Formula, Symmetry, Case, Functional, Remark, Highest-frequency Γ mode without LO–TO splitting [1/cm], observed
Ga2CaP2, P63/mmc, pressure: 3 GPa, PET-OMAD-S (machine-learned potential), without LO-TO splitting, 323, -
AgAlSb4O12, P2/m, -, SevenNet-l3i5 (machine-learned potential), without LO-TO splitting, 667, -
GaInAs2, P3m1, "ε_biax = -3% in the (10-10) plane, all other strains zero", DFT (PBE), without LO-TO splitting, 255, -
LiBSe2, R3m, -, DFT (PBEsol), without LO-TO splitting, 788, -
alpha-MoNa2O4, -, -, DFT (PBEsol), without LO-TO splitting, 891, "highest zone-centre phonon = 888 cm⁻¹ (cubic spinel, powder, 300 K, Raman spectroscopy)"
MoCrN2, P-3m1, -, DFT (PBE), doubtful; without LO-TO splitting, 619, -
B1 ZnO, -, -, DFT (PBEsol), without LO-TO splitting, 236, "ZnO (P63mc): highest zone-centre phonon = 552 cm⁻¹ (the silent B1 mode, at 10 K, by inelastic neutron scattering, on a single crystal)"
PdCs2F6, Fm-3m, -, DFT (PBEsol), without LO-TO splitting, 586, -
Al4P3As, R3m, -, DFT (PBEsol), without LO-TO splitting, 454, -
rock-salt CaSe, Fm-3m, -, DFT (PBE), without LO-TO splitting, 170, "highest zone-centre phonon = 168 cm⁻¹ (single crystal, infrared reflection)"
rutile GeO2, -, pressure: 10 GPa, r2SCAN+D3(BJ)-ATM, without LO-TO splitting, 910, "GeO2 (rutile, P42/mnm) at ambient pressure: highest zone-centre phonon = 870 cm⁻¹ (B2g Raman)"
Si3Ge2Sn, P3m1, ε_biax = +1.2% in the (0001) plane, DFT-LDA, without LO-TO splitting, 443, -
Zr3Mo3CN5, P3m1, -, MACE-MPA-0 (machine-learned potential), without LO-TO splitting, 494, -
vacancy-ordered double perovskite SnCs2Cl6, Fm-3m, "ε_biax = +2% in the (001) plane, all other strains zero", DFT (PBE), without LO-TO splitting, 280, "unstrained SnCs2Cl6 (vacancy-ordered double perovskite, Fm-3m): highest zone-centre phonon = 308 cm⁻¹ (powder, Raman spectroscopy)"
NbTaAl10, P312, -, PET-OMat-S (machine-learned potential), without LO-TO splitting, 347, -
FeTi, Pm-3m, -, AM05, without LO-TO splitting, 255, -
RuPbSr2O6, P4/mmm, -, SevenNet-0 (machine-learned potential), without LO-TO splitting, 662, -
ScLaSrO4, I4mm, -, DFT (PBEsol), without LO-TO splitting, 628, -
Ga3ScC3, P-6m2, fixed ScIn3C3 cell, DFT (r2SCAN), without LO-TO splitting, 501, -
TiSrO3, P4mm, fixed BaTiO3 cell, DFT (r2SCAN), without LO-TO splitting, 589, "unstrained TiSrO3 (cubic perovskite, Pm-3m): highest zone-centre phonon = 544 cm⁻¹ (single crystal, 300 K, infrared ellipsometry)"
Ga3NPAs, Cm, -, PET-MAD-S 1.6 (machine-learned potential), without LO-TO splitting, 571, -
Zr3HfO8, P2, -, MACE-MPA-0 (machine-learned potential), without LO-TO splitting, 715, -
Cd3Zr, I4/mmm, -, PET-OMAD-S (machine-learned potential), without LO-TO splitting, 171, -
w-InN, -, ε_biax = -3% in the (10-10) plane, DFT (PBE), without LO-TO splitting, 560, "InN (F-43m): highest zone-centre phonon = 457 cm⁻¹ (film, Raman scattering)"
In2Sc3N5, R-3m, -, PET-OMat-S (machine-learned potential), without LO-TO splitting, 623, -
BiAuAsBr, R3m, -, PBE+D3(BJ), without LO-TO splitting, 273, -
LiAu3, Pm-3m, -, PET-OMat-S (machine-learned potential), without LO-TO splitting, 273, -
CaF2-type In2Pt, -, -, DFT (PBE), without LO-TO splitting, 129, -
3R-MoS2, -, -, r2SCAN+rVV10, without LO-TO splitting, 469, "MoS2 (P63/mmc): highest zone-centre phonon = 470 cm⁻¹ (300 K, infrared reflectivity)"
GeSiO4, Cmmm, "ε_biax = +1.6% in the (001) plane, all other strains zero", SevenNet-l3i5 (machine-learned potential), without LO-TO splitting, 815, -
Ti3CN, R-3, -, PET-OMat-S (machine-learned potential), without LO-TO splitting, 632, -
HfI4, P2/c, -, PET-OMAD-S+D3(BJ) (machine-learned potential), without LO-TO splitting, 187, -